Simulation summary

With r2SCAN, we obtain for MgAg2F4 (space group No. 139) a volume of 13.2 Å³ per atom.
With r²SCAN+rVV10, we obtain for AcGeSb (space group No. 63) a volume of 29.3 Å³ per atom.
Calculations on LuGeF7 (space group No. 4) with r2SCAN yield a volume of 12.7 Å³ per atom.
Calculations on HfSrLi2F8 (space group No. 82) with r2SCAN yield a volume of 12.1 Å³ per atom.
Calculations on AlGeSe (space group No. 166) with optB86b-vdW yield a volume of 24.5 Å³ per atom.
With r²SCAN+rVV10, we obtain for Pd2K5As2 (space group No. 63) a volume of 29.0 Å³ per atom.
With rev-vdW-DF2, we obtain for PtTl2As2S6 (space group No. 147) a volume of 23.9 Å³ per atom.
Calculations on cubic SnMg2 with HSE06 yield a volume of 25.7 Å³ per atom. In the lab, SnMg2 (Fm-3m) shows a volume of 25.73 Å³/atom (diffraction).